First-principles data

Compound & Symmetry & System & Method & Remark & Result & experiment \\
\hline
Zn4ZrP2As2 & P4/mmm & - & MACE-MPA-0 (machine-learned potential) & - & Voigt–Reuss–Hill shear modulus 27.83 GPa; isotropic Young's modulus in the Voigt–Reuss–Hill (VRH) scheme 74.58 GPa; elastic stiffness coefficient c11 120.6 GPa; elastic stiffness coefficient c12 47.48 GPa; elastic stiffness coefficient c13 55.99 GPa; elastic stiffness coefficient c33 141.4 GPa & - \\
Nb₃AsP₂ & Cm & ordering with Cm symmetry, 42% of pairs unlike & DFT (PBEsol) & - & ΔHf -0.99 eV/atom & - \\
ordered GaP₀.₂₅As₀.₇₅ & R3m & -3% uniaxial strain parallel to [0001] & DFT (PBE) & - & V/N 22.6 Å³ per atom & - \\
RuCuAl4 & P4/nmm & -1% biaxial strain in the (001) plane & DFT (PBE) & - & cell length a 4.094 Å; lattice parameter c 11.77 Å; D_calc 4.589 g/cm3; nearest-neighbor distance averaged over all atoms 2.514 Å; shortest Cu nearest-neighbour distance 2.497 Å; maximum distance from Cu to its first-shell neighbors 2.540 Å & - \\
KScPb₂O₆ & Amm2 & - & DFT (r2SCAN) & - & V/N 15.3 Å³ per atom & - \\
Li₂ZrWO₆ & R3 & - & HSE06@PBE & - & computed direct band gap 5.016 eV & - \\
ordered In₀.₅Ga₀.₅Se₀.₅Te₀.₅ & Pbcm & - & PET-MAD-S 1.6 (machine-learned potential) & - & ΔHf -0.47 eV/atom & - \\
NbSTe & P3m1 & ordering with P3m1 symmetry, 20% of pairs unlike & rev-vdW-DF2 & doubtful: it includes the strain energy of another functional's geometry & ΔHf -0.75 eV/atom & - \\
ordered Sn₀.₅Ge₀.₅S₀.₂₅Se₀.₇₅ & Pm & +1.8% shear, axes [010] and [001] & GW (G0W0@PBE) & - & computed direct band gap 1.187 eV & - \\
Cr₂Br₅ & C2/c & - & MACE-MPA-0 (machine-learned potential) & without LO-TO splitting & maximum zone-center phonon frequency (no LO-TO splitting) 238 cm⁻¹ & - \\
CdZnW2O8 & P2 & - & HSE06@PBE & - & computed E_gap 4.68 eV & - \\
HgSiO3 & C2/m & at 6 GPa & DFT (PBE) & - & cell length a 14.04 Å; b-axis lattice constant 2.801 Å; lattice parameter c 5.942 Å; D_calc 8.020 g/cm3; nearest-neighbor distance averaged over all atoms 1.832 Å; shortest Si nearest-neighbour distance 1.705 Å & - \\
Ta₆CAsN₄ & Pm & +3% strain along [100], no Poisson relaxation & DFT (PBE) & - & computed E_gap 0.00 eV & - \\
ordered Ga₀.₆Al₀.₄Sb & R3m & (0001)-plane biaxial strain: +4.5%, cell clamped out of plane & DFT (PBE) & - & nearest-neighbor distance averaged over all atoms 2.732 Å; shortest Al nearest-neighbour distance 2.730 Å; maximum distance from Al to its first-shell neighbors 2.789 Å & - \\
zincblende AlSb & - & +2% isotropic strain within the (001) plane & SCAN & - & computed direct band gap 1.530 eV & unstrained AlSb (F-43m): smallest direct gap = 2.3 eV (300 K) \\
In₃Au & Fm-3m & - & DFT (PBEsol) & - & V/N 22.8 Å³ per atom & - \\
ScN & P6₃mc & lattice parameters set to GaN values & DFT (PBE) & without LO-TO splitting & maximum zone-center phonon frequency (no LO-TO splitting) 708 cm⁻¹ & ScN (Fm-3m): highest zone-centre phonon = 340.7 cm⁻¹ (film, spectroscopic ellipsometry) \\
K₅NaS₃ & P-62m & - & DFT (PBE) & - & frequency of the lowest Γ-point optical mode (negative values denote imaginary frequencies) -51.58 cm⁻¹ & - \\
AlB₃N₄ & P-43m & +4.5% uniaxial strain parallel to [111] & GW (G0W0@PBEsol) & - & computed E_gap 4.93 eV & - \\
gamma-Ge₃N₄ & Fd-3m & - & DFT (PBEsol) & doubtful & reciprocal of the direction-averaged inverse hole effective mass 0.915 m_e & - \\
ordered Ga₁.₅Al₀.₅AsBi & Cm & lattice parameters set to Ga₃AlAs₂Sb₂ values & DFT (r2SCAN) & - & frequency of the lowest Γ-point optical mode (negative values denote imaginary frequencies) 33.26 cm⁻¹ & - \\
Ta₂W₃C₂N₃ & P3m1 & +1% isotropic strain within the (0001) plane & DFT (PBEsol) & - & near-Fermi-level density of states (DOS, window half-width ≈ 0.2 eV) 0.167 states/eV per atom; E_strain 5.249 meV/atom; mean in-plane stress (negative in compression) 8.161 GPa & - \\
K₂Na₂H₄SeS₃ & Cm & +4.5% shear, axes [100] and [010] & DFT (PBE) & - & effective mass of electrons 0.36 m_e & - \\
ordered Ga₀.₇₅Al₀.₂₅As₀.₇₅Sb₀.₂₅ & Pmm2 & - & PET-OMAD-S (machine-learned potential) & - & ΔHf -0.26 eV/atom & - \\